Calculated properties

Calculations on Nb12InAl3 [Pmmm] (-1.5% uniaxial strain parallel to [010]) with vdW-DF-C09 yield a calculated electronic band gap of 0.0 eV.
With DFT (LDA), we obtain for SnSi5C6 [R3] (-1% uniaxial strain along [0001]) an average electron effective mass of 0.38 m0.
Calculations on BaCaCu4O6 [P21/m] (on the lattice of CaPbCu4O6) with DFT (PBEsol) (remark: doubtful: the k-mesh, or the interpolation on it, may be too coarse) yield a bulk modulus of 69 GPa.
With hybrid DFT (HSE06), we obtain for WPd6Ga [P4/mmm] a calculated electronic band gap of 0.0 eV.
With DFT (r2SCAN), we obtain for Co5PtPdNi3 [Amm2] a DOS near E_F (about ±0.2 eV) of 0.724 states/eV per atom, a spin polarisation near the Fermi level of -62.19 % and a maximum site-projected spin moment of 2.071 μB.
With PBEsol+DMFT, we obtain for VPdAu6 [C2/m] a max. long-lived d moment (PM state) of 3.044 μB and a largest equal-time local magnetic moment of any d shell of 3.272 μB.
With PET-MAD-S 1.6 (machine-learned potential), we obtain for Zn3Ga2Se6 [R3] ((10-10) in-plane biaxial strain of +1%) an average volume per atom of 24 Å3/atom.
With DFT (r2SCAN), we obtain for AgCu2Bi4 [R-3m] (at 1.5 gigapascals) a DOS near E_F (about ±0.2 eV) of 0.433 states/eV per atom.
Calculations on Sn3GeTe4 [P2/c] with hybrid DFT (HSE06) yield a calculated min. direct gap of 0.207 eV.
With r²SCAN+SOC, we obtain for Rh7Tl [Fm-3m] an average volume per atom of 15 Å3/atom.
Calculations on ScAg2SbS4 [P2/m] with DFT (PBEsol) yield a Θ_D (elastic) of 247.1 K.
With r²SCAN+D3(BJ)-ATM, we obtain for Ga6AlAsSb6 [Imm2] a direction-averaged hole mass m_h (harmonic mean) of 0.100 m0.
Calculations on RaPtCl6 [R-3m] ((0001) in-plane biaxial strain of -0.75%) with DFT (PBEsol) yield a median photon energy hν for optical transitions of 5.662 eV, a strain energy of 0.455 meV atom⁻¹ and a ⟨σ_∥⟩ (tension positive) of -0.273 GPa.
With BEEF-vdW, we obtain for SrYMg4Pt2 [Amm2] (remark: doubtful: it includes the strain energy of another functional's geometry) a formation energy from the elements of -0.6 eV atom⁻¹.
Calculations on Cs2KInF4 [Cm] with DFT (r2SCAN) yield an average volume per atom of 25 Å3/atom.
With hybrid DFT (HSE06), we obtain for cadmium aluminate [Imma] ((001) in-plane biaxial strain of +1.5%) a calculated electronic band gap of 3.7 eV.
With hybrid DFT (HSE06), we obtain for CaTiO3 [P4mm] a calculated min. direct gap of 4.512 eV. Measurements on CaTiO3 (orthorhombic perovskite, Pnma) find a smallest direct gap of 3.5 eV (Gamma-Gamma, approximate).
Calculations on PtNiGe2 [Pm] (-1.2% biaxial strain in the (100) plane) with DFT (PBEsol) yield an average volume per atom of 15 Å3/atom.
With HLE17, we obtain for Ca2GeSe4 [Cmmm] a reflectance (589 nm) of 18.28 %, a RI at 589 nm of 2.432, an optical constant k at λ = 589 nm of 0.354, a RI at 193 nm of 1.793 and an optical constant k at λ = 193 nm of 2.390.
Calculations on fcc Ar [Fm-3m] with r²SCAN+D3(BJ) yield a density of 1.786 g/cm3. Experimentally, it has a density of 1.77 g/cm³ (fcc).
Calculations on RbKH2I4 [I422] (+3% uniaxial strain parallel to [100]) with SevenNet-l3i5+D3(BJ) (machine-learned potential) yield a strain energy of 1.187 meV atom⁻¹ and a uniaxial stress σ (positive in tension) of 0.363 GPa.
With TM, we obtain for Ti3HfO [Pm-3m] a DOS near E_F (about ±0.2 eV) of 0.737 states/eV per atom.
With hybrid DFT (HSE06), we obtain for CdBe3S3Te [R3m] a calculated electronic band gap of 2.2 eV.
With DFT (PBEsol), we obtain for SrV2O5 [Pmmn] a magnetic moment per atom of 0.0 μB per atom.
With DFT (LDA), we obtain for silver aluminum sulfide [Amm2] (lattice parameters set to AgAlSe2 values) (remark: doubtful: a control may not isolate what it is meant to, or may not be quite as described) a calculated electronic band gap of 0.4 eV. Experiment gives unstrained AgAlS2 (I-42d) a band gap of 3.13 eV (single crystal, room-temperature gap).
Calculations on PbZn4S5 [I4/mmm] with MACE-MPA-0 (machine-learned potential) yield an average volume per atom of 19 Å3/atom.
Calculations on C8H4Cl2N2 [C2/c] (at 2 gigapascals) with r²SCAN+D3(BJ)-ATM yield an average electron effective mass of 2.98 m0.
With hybrid DFT (HSE06), we obtain for Pb3Ge5Se2Te6 [Cm] (-0.5% uniaxial strain parallel to [100]) a calculated min. direct gap of 0.783 eV.
Calculations on AuC6F5 [Cmcm] with HSE06+D3(BJ) yield a calculated electronic band gap of 2.7 eV.
With PET-OMat-S (machine-learned potential), we obtain for Cr2TaWN4 [P3m1] (remark: without LO-TO splitting) an ω_max(Γ) of 774 1/cm.
Calculations on zinc-blende lead telluride [F-43m] with DFT (LDA) yield an average volume per atom of 46 Å3/atom. As measured, PbTe (Fm-3m) has a volume of 33.90 Å³/atom (diffraction).
With HLE17, we obtain for HfNb2P [Cmcm] a DOS near E_F (about ±0.2 eV) of 0.503 states/eV per atom.